Simulation summary

Compound; Symmetry; System; experimental value; Functional; Remark; Highest zone-center phonon frequency [cm⁻¹]
AgCl3Cu2; I-4m2; -; -; GFN1-xTB (tight binding); without LO-TO splitting; 243
ordered Sn0.25Ge0.75O2; P2; -; -; DFT-PBEsol; without LO-TO splitting; 768
Ba4HfSnO8; C2/m; -; -; SevenNet-0 (machine-learned potential); without LO-TO splitting; 673
Sn3Si7; R3m; -0.8% biaxial strain in the (0001) plane; -; PET-OMat-S (machine-learned potential); without LO-TO splitting; 467
α-SnO; P4/nmm; -0.8% biaxial strain in the (100) plane; -; DFT (LDA); without LO-TO splitting; 474
HfO3Pb; P4mm; -; -; DFT-PBEsol; without LO-TO splitting; 568
MgN2Si; P3m1; -; MgN2Si (wurtzite-derived orthorhombic, Pna21): highest zone-centre phonon = 1026 cm⁻¹ (powder, Raman); DFT-r2SCAN; without LO-TO splitting; 1058
Cr2NF; R-3m; -; -; MACE-MPA-0 (machine-learned potential); without LO-TO splitting; 311
CN2Nb2Ti; P3m1; -; -; SevenNet-l3i5 (machine-learned potential); without LO-TO splitting; 605
CuPt-ordered InGaAs2; R3m; -; -; DFT-r2SCAN; without LO-TO splitting; 248
ordered In0.5Ga0.5Sb; P3m1; +1% uniaxial strain along [11-20]; -; PBE+D3; without LO-TO splitting; 220
Ru; -; -; -; DFT-PBEsol; without LO-TO splitting; 268